Simulation summary

* 1T-ZrTe2 (P-3m1): r2SCAN+rVV10 a-axis lattice constant 3.981 Å, c-axis length 6.740 Å [experimental value: a = 3.95, c = 6.63 Å (octahedral coordination)]
* Ga7NP3As3 (Cm): r²SCAN a-axis lattice constant 6.651 Å, lattice parameter b 3.841 Å, c-axis length 22.04 Å
* In3GaTeSe3 (Pmn21): r2SCAN+D3(BJ) a-axis lattice constant 4.019 Å, lattice parameter b 6.982 Å, c-axis length 17.13 Å
* thortveitite-type In2Ge2O7 (C2/m, No. 12): HSE06 a-axis lattice constant 6.684 Å, lattice parameter b 8.848 Å, c-axis length 4.951 Å, calculated density 5.660 g/cc, mean nearest-neighbor separation 1.811 Å, β (conventional cell) 102.6 deg [experimental value: a = 6.647, b = 8.773, c = 4.918 Å (300 K, X-ray diffraction, on the paper's own axes)]
* Mg3Zr2 (R-3m), Ti substituting for Zr, 1 in 14: r²SCAN a-axis lattice constant 3.214 Å, c-axis length 38.72 Å, mean dopant–neighbour distance over the 12 closest atoms 3.137 Å, relative change in mean atomic volume -1.029 %
* Ru3Rh2Co5 (P3m1, No. 156), Fe at the Ru position (Fe_Ru) (site 3 of 3), dopant: Fe, 16.7%: r²SCAN a-axis lattice constant 2.620 Å, c-axis length 20.67 Å, mean dopant–neighbour distance over the 12 closest atoms 2.605 Å, relative change in mean atomic volume -0.454 %
* Ba3Cr2O8 (R-3m, No. 166), Sr at the Ba position (Sr_Ba) (6-fold site), 1/6 substitution: r²SCAN a-axis lattice constant 5.726 Å, c-axis length 21.20 Å, mean dopant–neighbour distance over the 6 closest atoms 2.679 Å, relative change in mean atomic volume -1.405 %
* Ta2Mo (P4/nmm, No. 129), Mn at the Mo position (Mn_Mo), 1/8 substitution: r²SCAN a-axis lattice constant 3.217 Å, c-axis length 9.868 Å, mean dopant–neighbour distance over the 14 closest atoms 2.941 Å, relative change in mean atomic volume -1.117 %
* EuOBr (P4/nmm, No. 129): GGA-PBEsol a-axis lattice constant 3.887 Å, c-axis length 8.022 Å, calculated density 6.793 g/cc, mean nearest-neighbor separation 2.572 Å, avg. distance from Eu to its 4 NNs 2.277 Å [experimental value: a = 3.908 Å (PbFCl type), density 6.67 g/cm³]
* ordered WVS2.5Se1.5 (P3m1, No. 156), Ta at the W position (Ta_W) (site 2 of 2), 1/6 substitution: rVV10 a-axis lattice constant 3.285 Å, c-axis length 24.95 Å, mean dopant–neighbour distance over the 6 closest atoms 2.535 Å, relative change in mean atomic volume 0.515 %
* LaTa2Ir2 (I4/mmm, No. 139), Au at the Ir position (Au_Ir), 1/10 substitution: r²SCAN a-axis lattice constant 4.481 Å, c-axis length 10.70 Å, mean dopant–neighbour distance over the 5 closest atoms 2.716 Å, relative change in mean atomic volume 1.055 %
* BaAg6P2 (P4/mmm, No. 123): r²SCAN a-axis lattice constant 4.336 Å, c-axis length 9.690 Å
* K2ScRuO6 (Fm-3m, No. 225), Ca at the Sc position (Ca_Sc), 1/4 substitution: r²SCAN a-axis lattice constant 8.027 Å, mean dopant–neighbour distance over the 6 closest atoms 2.211 Å, relative change in mean atomic volume 2.854 %
* ordered Ge0.875Si0.125 (P21/m, No. 11), B at the Si position (B_Si), 1/4 substitution: r²SCAN a-axis lattice constant 9.409 Å, lattice parameter b 3.932 Å, c-axis length 9.432 Å, mean dopant–neighbour distance over the 4 closest atoms 2.128 Å, relative change in mean atomic volume -2.814 %
* PtV2S6 (C2/m, No. 12): r2SCAN+D3(BJ) a-axis lattice constant 11.69 Å, lattice parameter b 3.069 Å, c-axis length 9.628 Å, calculated density 5.197 g/cc, mean nearest-neighbor separation 2.342 Å, β (conventional cell) 115.2 deg
* AuCu2GaTe4 (Amm2): r²SCAN a-axis lattice constant 4.253 Å, lattice parameter b 8.566 Å, c-axis length 11.98 Å, calculated density 6.881 g/cc, mean nearest-neighbor separation 2.562 Å, avg. distance from Au to its 4 NNs 2.686 Å
* A15 Nb3Bi, Cd at the Bi position (Cd_Bi), 1/8 substitution: r²SCAN a-axis lattice constant 5.347 Å, mean dopant–neighbour distance over the 12 closest atoms 2.972 Å, relative change in mean atomic volume -0.264 %
* Mg6InSn (P4/mmm, No. 123), Tl at the In position (Tl_In), 1/8 substitution: r²SCAN a-axis lattice constant 4.457 Å, c-axis length 8.969 Å, mean dopant–neighbour distance over the 12 closest atoms 3.160 Å, relative change in mean atomic volume 0.036 %
* BaMg2Sb2 (P-3m1, No. 164): r²SCAN a-axis lattice constant 4.789 Å, c-axis length 8.194 Å, calculated density 4.382 g/cc, mean nearest-neighbor separation 3.027 Å, avg. distance from Mg to its 4 NNs 2.901 Å [experimental value: a = 4.768, c = 8.129 Å (polycrystal, powder X-ray diffraction), density 4.47 g/cm³ (Al2CaSi2 type, X-ray density)]
* Ga4Al3As7 (R3, No. 146): r²SCAN a-axis lattice constant 10.61 Å, c-axis length 9.825 Å
* IrTe6I3 (R-3c, No. 167): r2SCAN+rVV10 a-axis lattice constant 15.49 Å, c-axis length 10.02 Å
* In2NP (Pmm2, No. 25): r²SCAN a-axis lattice constant 3.839 Å, lattice parameter b 11.81 Å, c-axis length 5.313 Å
* beta-GaSe (P63/mmc), Ge substituting for Se, 1 in 16: r2SCAN+rVV10 a-axis lattice constant 3.793 Å, c-axis length 15.82 Å, mean dopant–neighbour distance over the 3 closest atoms 2.347 Å, relative change in mean atomic volume -0.295 %
* CaPt3B (P-31m, No. 162): r²SCAN a-axis lattice constant 5.561 Å, c-axis length 5.750 Å